Calculations on rutile TiO2 (P42/mnm) (+4.5% uniaxial strain along [110]) with GGA-PBEsol yield a cell volume per atom of 10.7 Å³/atom. When unstrained TiO2 (P42/mnm) is measured, the volume is 10.41 Å³/atom (diffraction).
With TPSS, we obtain for Ti2Cd (I4/mmm) a cell volume per atom of 18.0 Å³/atom. Experiment gives it a volume of 18.36 Å³/atom (diffraction).